When tetragonal Pt₂GaSi (space group P4/mmm, No. 123) is calculated with DFT-PBEsol (remark: without LO-TO splitting), the highest-frequency Γ mode without LO–TO splitting is 291 cm⁻¹.
When Ge5S2Se3 (space group I4/mmm) is calculated with rev-vdW-DF2 (remark: without LO-TO splitting), the highest-frequency Γ mode without LO–TO splitting is 204 cm⁻¹.
When tetragonal MgSc₂CAs (space group P4/mmm, No. 123) (on the lattice of MgSc2CSb) is calculated with SevenNet-0 (machine-learned potential) (remark: without LO-TO splitting), the highest-frequency Γ mode without LO–TO splitting is 416 cm⁻¹.
We ran Stillinger-Weber (force field) on orthorhombic ZnHg₂SSe₂ (space group Cmc2₁, No. 36) (remark: without LO-TO splitting) and found that its highest-frequency Γ mode without LO–TO splitting is 431 cm⁻¹.
We ran DFT-r2SCAN on monoclinic HfZr₂N (space group C2, No. 5) (-0.5% uniaxial strain along [100]) (remark: without LO-TO splitting) and found that its highest-frequency Γ mode without LO–TO splitting is 509 cm⁻¹.
When orthorhombic Cu₂ZnTiS₂Se₂ (space group Fmm2, No. 42) is calculated with DFT-PBEsol (remark: without LO-TO splitting), the highest-frequency Γ mode without LO–TO splitting is 401 cm⁻¹.
We ran DFT-PBEsol on BaZn2AlSn (space group I4mm) (remark: without LO-TO splitting) and found that its highest-frequency Γ mode without LO–TO splitting is 256 cm⁻¹.
When tetragonal Ag₂CdSiO₄ (space group I4̄2m, No. 121) (on the lattice of Ag2ZnSiO4) is calculated with DFT-r2SCAN (remark: without LO-TO splitting), the highest-frequency Γ mode without LO–TO splitting is 980 cm⁻¹.
When hexagonal BaNiO₃ (space group P6₃mc, No. 186) is calculated with DFT-PBEsol (remark: without LO-TO splitting), the highest-frequency Γ mode without LO–TO splitting is 641 cm⁻¹.
When orthorhombic Ca₄OS₃ (space group Pmn2₁, No. 31) is calculated with DFT-r2SCAN (remark: without LO-TO splitting), the highest-frequency Γ mode without LO–TO splitting is 380 cm⁻¹.
When trigonal CaMg₅As₄ (space group P3̄m1, No. 164) (-1.5% biaxial strain in the (10-10) plane) is calculated with MACE-MPA-0 (machine-learned potential) (remark: without LO-TO splitting), the highest-frequency Γ mode without LO–TO splitting is 270 cm⁻¹.
When spinel GeSi₂N₄ (at 2.5 GPa) is calculated with DFT-r2SCAN (remark: without LO-TO splitting), the highest-frequency Γ mode without LO–TO splitting is 966 cm⁻¹.
When rhombohedral BaCu₃Si (space group R3m, No. 160) is calculated with PET-MAD-S 1.6 (machine-learned potential) (remark: doubtful: the cell isn't fully relaxed; without LO-TO splitting), the highest-frequency Γ mode without LO–TO splitting is 329 cm⁻¹.
We ran DFT (LDA) on ScRuNiIn (space group F-43m) (remark: without LO-TO splitting) and found that its highest-frequency Γ mode without LO–TO splitting is 244 cm⁻¹.
We ran DFT-PBEsol on trigonal MgZn₅S₄Se₂ (space group P3m1, No. 156) (+2% biaxial strain in the (0001) plane, other dimensions held) (remark: without LO-TO splitting) and found that its highest-frequency Γ mode without LO–TO splitting is 369 cm⁻¹.
When rhombohedral Y₃Ge₂ (space group R3̄m, No. 166) is calculated with rVV10 (remark: without LO-TO splitting), the highest-frequency Γ mode without LO–TO splitting is 192 cm⁻¹.
We ran PBE0 on tetragonal RbAgC₂ (space group P4/mmm, No. 123) (remark: without LO-TO splitting) and found that its highest-frequency Γ mode without LO–TO splitting is 2053 cm⁻¹. In the lab, it shows a highest zone-centre phonon of 1961 cm⁻¹ (powder, Raman).
When monoclinic Mg₃ZnSeTe₃ (space group Cm, No. 8) (-1.5% biaxial strain in the (100) plane) is calculated with DFT-PBEsol (remark: without LO-TO splitting), the highest-frequency Γ mode without LO–TO splitting is 294 cm⁻¹.
When Mg4PdSn (space group I422) is calculated with DFT-PBEsol (remark: without LO-TO splitting), the highest-frequency Γ mode without LO–TO splitting is 257 cm⁻¹.
When tetragonal K₂PbF₂Cl₂ (space group I4/mmm, No. 139) is calculated with DFT-PBEsol (remark: without LO-TO splitting), the highest-frequency Γ mode without LO–TO splitting is 218 cm⁻¹.
When Y2ScNiCu2Al3 (space group Amm2) is calculated with SevenNet-l3i5 (machine-learned potential) (remark: without LO-TO splitting), the highest-frequency Γ mode without LO–TO splitting is 309 cm⁻¹.
We ran DFT-PBEsol on KBaHgBi (space group F-43m) (remark: without LO-TO splitting) and found that its highest-frequency Γ mode without LO–TO splitting is 120 cm⁻¹.
When cubic Cs₂KYCl₆ (space group Fm3̄m, No. 225) is calculated with DFT-r2SCAN (remark: without LO-TO splitting), the highest-frequency Γ mode without LO–TO splitting is 288 cm⁻¹.
We ran DFT-r2SCAN on rhombohedral ordered AlAs₀.₄Sb₀.₆ (space group R3̄m, No. 166) (remark: without LO-TO splitting) and found that its highest-frequency Γ mode without LO–TO splitting is 292 cm⁻¹.
We ran PET-OMat-S (machine-learned potential) on cubic Mo₃Ir (space group Pm3̄n, No. 223) (-1% uniaxial strain along [111]) (remark: without LO-TO splitting) and found that its highest-frequency Γ mode without LO–TO splitting is 266 cm⁻¹.
When rhombohedral CsReCl₆ (space group R3̄, No. 148) is calculated with DFT-r2SCAN (remark: without LO-TO splitting), the highest-frequency Γ mode without LO–TO splitting is 371 cm⁻¹.
We ran PET-OMat-S (machine-learned potential) on cubic Y₂CuAl (space group Fm3̄m, No. 225) (remark: without LO-TO splitting) and found that its highest-frequency Γ mode without LO–TO splitting is 240 cm⁻¹.
When rhombohedral Zr₃SeS₅ (space group R3, No. 146) is calculated with PET-OMat-S+D3(BJ) (machine-learned potential) (remark: without LO-TO splitting), the highest-frequency Γ mode without LO–TO splitting is 328 cm⁻¹.
When tetragonal Ba₂CdWO₆ (space group I4/m, No. 87) (at 4 GPa) is calculated with SevenNet-l3i5 (machine-learned potential) (remark: without LO-TO splitting), the highest-frequency Γ mode without LO–TO splitting is 796 cm⁻¹. In experiments on Ba2CdWO6 (Fm-3m) at ambient pressure, the highest zone-centre phonon is 845 cm⁻¹ (powder, Raman).
When Ba2In2O5 (space group P4/mmm) is calculated with MACE-MPA-0 (machine-learned potential) (remark: without LO-TO splitting), the highest-frequency Γ mode without LO–TO splitting is 650 cm⁻¹.
We ran DFT-r2SCAN on orthorhombic MgCd₂Se₂Te (space group Cmc2₁, No. 36) (remark: without LO-TO splitting) and found that its highest-frequency Γ mode without LO–TO splitting is 286 cm⁻¹.
When Cs2LiAuF6 (space group I4/mmm) (+4.5% shear strain between [110] and [001]) is calculated with DFT-PBEsol (remark: without LO-TO splitting), the highest-frequency Γ mode without LO–TO splitting is 585 cm⁻¹.